Calculated properties

r2SCAN+D3(BJ) run on (112̄0)-oriented delta-Pd₂Al₃ surface, 4.2 Å thin film finished: density of states within about 0.2 eV of the Fermi level = 0.599 states/eV per atom
optB88-vdW run on Mg1 Rh4 Zn3 (space group R3̄m, #166), neutral missing Zn atom (site 2 of 2), 32 atoms/cell finished: density of states within about 0.4 eV of the Fermi level = 0.916 states/eV per atom
DFT (LDA) run on (100)-oriented Fe2 Np1 Si2 surface (space group I4/mmm, #139), 7.8 Å thin film (remark: doubtful) finished: calculated band gap = 0.0 eV
DFT-PBEsol run on Al7 Ga1 P8 (space group P4̄2m, #111), neutral missing Al atom (site 3 of 4), 64-site supercell, all Δμ = 0 relative to the elemental phases finished: formation energy = 5.2 eV
r2SCAN+SOC run on Tl2ZnF4 (space group I4/mmm), (100) surface, 8.2 Å film finished: calculated smallest direct gap = 4.267 eV
DFT-PBEsol run on M-type GdTaO₄, Ir-on-Ta substitution, substituted fraction x = 1/4 (remark: doubtful) finished: net spin moment of the cell = 30 μB
mBEEF run on Ga2 S1 Se1 Te1 (space group Cm, #8), Bi-on-Se substitution, substituted fraction x = 1/6 finished: calculated widest gap near the Fermi level = 0.925 eV, calculated gap between filled and empty levels = 0.000 eV
HSE12 run on ZrTi5N6 (space group P4/mmm), neutral N interstitial, 48-atom cell finished: density of states within about 0.4 eV of the Fermi level = 0.280 states/eV per atom
DFT-HSE06 run on As1 Cu1 Zr4 (space group P4/mcc, #124), Au-on-Cu substitution, substituted fraction x = 1/4 (remark: doubtful: it includes the strain energy of another functional's geometry) finished: substitution energy = -1.0 eV
DFT-r2SCAN run on Fe1 Ni3 Pt3 (space group R3m, #160) finished: density of states within about 0.2 eV of the Fermi level = 0.784 states/eV per atom, spin polarisation near the Fermi level = -52.78 %, largest spin moment on one atom = 3.146 μB
DFT-r2SCAN run on (112̄0)-oriented F6 Pd1 Zn1 surface (space group R3̄, #148), 12.5 Å thin film finished: mean distance to the nearest neighbour = 1.919 Å, distance between the film's outermost nuclei = 12.09 Å, shortest distance between two atoms = 1.870 Å
DFT (LDA) run on Re2SSe2Te (space group P-1), sheet, 2 layers finished: electron affinity = 4.2 eV
DFT-r2SCAN run on K1 P1 Zn1 (space group P6₃/mmc, #194) finished: lattice constant a = 4.061 Å, lattice constant c = 10.15 Å [experiment: a = 4.09, c = 10.14 Å (diffraction)]
HISS run on LiFePO4 (space group Cmcm), Cu substituting for Fe, 1 in 4 finished: calculated gap between filled and empty levels = 2.747 eV, net spin moment of the cell = 13 μB, largest spin moment on one atom = 3.596 μB
HISS run on ThSi2-type YSi₂, Sn-on-Y substitution, substituted fraction x = 1/10 finished: density of states within about 0.4 eV of the Fermi level = 0.353 states/eV per atom
DFT-PBEsol run on SrSnS2 (space group Pmc21), P substituting for S (next to 4 Sn and 2 Sr), 1 in 16 finished: lattice constant a = 4.119 Å, lattice constant b = 4.187 Å, lattice constant c = 11.85 Å, mean distance from the doped site to its 6 nearest neighbours = 2.870 Å, change in volume per atom = -0.306 %
DFT-r2SCAN run on (010)-oriented Al1 N6 Sc5 surface (space group Cmmm, #65), 6.6 Å thin film finished: electron affinity = 2.4 eV
DFT-PBEsol run on NbMoCo4 (space group P-3m1), (10-10) surface, 4.0 Å film finished: surface energy = 3.0 J/m²
DFT-r2SCAN run on Ni7 Pd1 (space group P4/mmm, #123), Au-on-Pd substitution, 11.1% Au substitution finished: density of states within about 0.4 eV of the Fermi level = 1.189 states/eV per atom, spin polarisation near the Fermi level = -74.46 %, net spin moment of the cell = 48.85 μB, largest spin moment on one atom = 0.824 μB
DFT-HSE06 run on Cu1 Pd8, (110) slab, film thickness ~12 Å, {100}-oriented with respect to the parent cubic axes finished: calculated band gap = 0.0 eV
DFT-PBEsol run on (010)-oriented Cd1 Hg1 Mg2 Se4 surface (space group Cm, #8), 8.6 Å thin film finished: calculated smallest direct gap = 1.697 eV
DFT (LDA) run on (100)-oriented Bi1 O8 V2 Y1 surface (space group I4̄m2, #119), 10.8 Å thin film finished: electron affinity = 4.8 eV
TM run on tetragonal PbTiO3 (space group P4mm), Sb substituting for Pb, 1 in 8 finished: calculated gap between filled and empty levels = 0.000 eV
vdW-DF2 run on (100)-oriented Ca1 Ni1 O3 surface (space group I4/mcm, #140), 5.0 Å thin film (remark: doubtful: it includes the strain energy of another functional's geometry) finished: surface energy = 0.8 J/m²
DFT-HSE06 run on Ag1 Au2 Se4 V1 (space group P4̄2m, #111) finished: mean electron effective mass = 1.72 electron masses
PET-MAD-S 1.6 (machine-learned potential) run on Mo2 Pt1 Ti1 (space group P4₂/mmc, #131), neutral missing Ti atom, 32-site supercell, all Δμ = 0 relative to the elemental phases finished: formation energy = 2.9 eV
DFT-HSE06 run on (112̄0)-oriented Rh2 Ru1 surface (space group P3̄m1, #164), 6.7 Å thin film finished: calculated band gap = 0.0 eV
DFT (LDA) run on (100)-oriented In3 Ti1 Zr4 surface (space group I4/mmm, #139), 8.7 Å thin film finished: density of states within about 0.2 eV of the Fermi level = 1.147 states/eV per atom
DFT-r2SCAN run on K2SrZn2S4 (space group C2/m), (010) surface, 8.0 Å film finished: ionization potential = 4.3 eV
DFT-HSE06 run on Ac1 Be1 Ge1 H1 (space group P3m1, #156), neutral missing H atom, 36-site supercell, all Δμ = 0 relative to the elemental phases (remark: doubtful: it includes the strain energy of another functional's geometry) finished: formation energy = 1.0 eV
TM run on BaRu2BP (space group I4mm), neutral B vacancy, 25-atom cell finished: density of states within about 0.4 eV of the Fermi level = 0.574 states/eV per atom
DFT-PBEsol run on Fe1 Ir4 Ru1 (space group Pmmm, #47) finished: lowest optical phonon at the zone centre (negative if imaginary) = 89.08 cm⁻¹